## Nb (niobium) (Fd-3m)
PET-OMAD-S (machine-learned potential) results
bulk modulus: 159 GPa
expt.: Nb (Im-3m): bulk modulus 170 GPa (polycrystal, 293 K)

## CuSbSe (Pmn21)
r²SCAN results
lattice constant a: 3.847 Å
lattice constant b: 5.267 Å
lattice constant c: 6.332 Å
density: 6.841 g/cm³
mean distance to the nearest neighbour: 2.570 Å

## W3C2 (R-3c)
r²SCAN results
volume: 11.7 Å³ per atom

## otavite (CdCO3) (R-3c), at 6 GPa
PBEsol results
shear modulus (Hill average): 38.00 GPa
Young's modulus (Hill average): 104.0 GPa
elastic constant C11: 235.6 GPa
elastic constant C12: 134.3 GPa
elastic constant C13: 108.3 GPa

## ordered Ba0.5Sr0.5AgGa3 (Amm2)
r²SCAN results
formation energy: -0.41 eV per atom

## SrCO3 (strontium carbonate) (R3m)
PBEsol results
hole mass (harmonic mean over directions): 1.779 m_e
shear modulus (Hill average): 31.76 GPa
Young's modulus (Hill average): 80.16 GPa
elastic constant C11: 152.6 GPa
elastic constant C12: 47.02 GPa
expt.: SrCO3 (strontianite (aragonite type), Pnma): shear modulus 32 GPa (single crystal, 298 K, aggregate from single-crystal stiffnesses, Brillouin spectroscopy)

## Ag2Zn (I4/mmm), (100) in-plane biaxial strain of -1.2%
WC results
density of states within about 0.2 eV of the Fermi level: 0.281 states/eV per atom
mean Fermi velocity: 11.48 10⁵ m/s

## InRhF6 (R-3)
r²SCAN+SOC results
formation energy: -2.29 eV per atom

## MgTe (Cm)
vdW-DF-cx results
volume: 34.4 Å³ per atom
expt.: MgTe (P63mc): volume 33.00 Å³/atom (diffraction)

## ordered Ge0.25Si0.75C (P-4m2), uniaxially strained by -1.5% along [001]
PBEsol results
computed smallest direct gap: 1.335 eV

## D022 TaPt3 (I4/mmm)
PBEsol results
volume: 15.4 Å³ per atom
expt.: TaPt3 (Pmmn): volume 15.39 Å³/atom (diffraction)

## ScAsS2 (C2/c)
OFR2 results
density of states within about 0.2 eV of the Fermi level: 0.215 states/eV per atom

## MoAs2 (molybdenum diarsenide) (C2/m), (001) in-plane biaxial strain of -0.8%
HISS results
density of states within about 0.2 eV of the Fermi level: 0.130 states/eV per atom
energy relative to the unstrained cell: 2.447 meV/atom
mean in-plane stress, positive in tension: -3.066 GPa

## Y2VSbO8 (I-4m2)
PBEsol results
mean electron effective mass: 0.95 electron masses

## LiBaAs (P4/nmm)
r²SCAN results
formation energy: -1.19 eV per atom

## Al3B2P3As2 (R3m), (0001) in-plane biaxial strain of -1.5%
MACE-MPA-0 (machine-learned potential) results
remark: without LO-TO splitting
highest zone-center phonon frequency: 545 cm⁻¹

## ZrPtGe (P-62m)
HSE06 results
remark: doubtful: it includes the strain energy of another functional's geometry
formation energy: -1.12 eV per atom

## half-Heusler NbIrSn, (001) in-plane biaxial strain of +0.8%
optB86b-vdW results
volume: 20.0 Å³ per atom

## Y3AlN (Pm-3m), (111) in-plane biaxial strain of -1.6%
PET-OMAD-S (machine-learned potential) results
volume: 20.6 Å³ per atom

## hexagonal lanthanum oxide (P-3m1)
DD-RSH-CAM+SOC results
computed band gap: 6.36 eV
expt.: band gap 5.5 eV

## LaPtSn (P-6m2), (11-20) in-plane biaxial strain of -3.6%
PET-MAD-S 1.6 (machine-learned potential) results
volume: 24.6 Å³ per atom
expt.: unstrained LaPtSn (Pnma): volume 23.63 Å³/atom (diffraction)

## ordered Sn0.2Ge0.6Si0.2 (Imm2)
PET-OMAD-S (machine-learned potential) results
bulk modulus: 61 GPa

## L12 FePd3, at p = 2.5 GPa
HSE06 results
computed band gap: 0.00 eV
expt.: FePd3 (Pm-3m) at ambient pressure: band gap 0 eV (a metal, no gap)

## InGa3PBi3 (Amm2)
PET-MAD-S 1.6 (machine-learned potential) results
bulk modulus: 43 GPa

## W8NbMo (P-1)
HSE06 results
volume: 15.9 Å³ per atom

## A15 Cr3Ir
HSE06 results
remark: without LO-TO splitting
highest zone-center phonon frequency: 272 cm⁻¹

## Hf3TiCN3 (P4/mmm)
LDA results
formation energy: -1.91 eV per atom

## W2Al (P63/mmc)
PBEsol results
resistivity times mean free path, ρλ (along c): 9.554 10⁻¹⁶ Ω m²

## VAl (R-3m)
RPA@r²SCAN results
formation energy: -0.08 eV per atom

## YbWF6 (Fm-3m)
r²SCAN results
density: 5.213 g/cm³
mean distance to the nearest neighbour: 2.015 Å
lattice constant a: 8.434 Å
mean distance from the Yb site to its 6 nearest neighbours: 2.233 Å

## Sc3RuAl3Sn2 (P-62m)
PBEsol results
volume: 19.1 Å³ per atom

## TaS (tantalum monosulfide) (P63/mmc)
TPSS results
formation energy: -0.70 eV per atom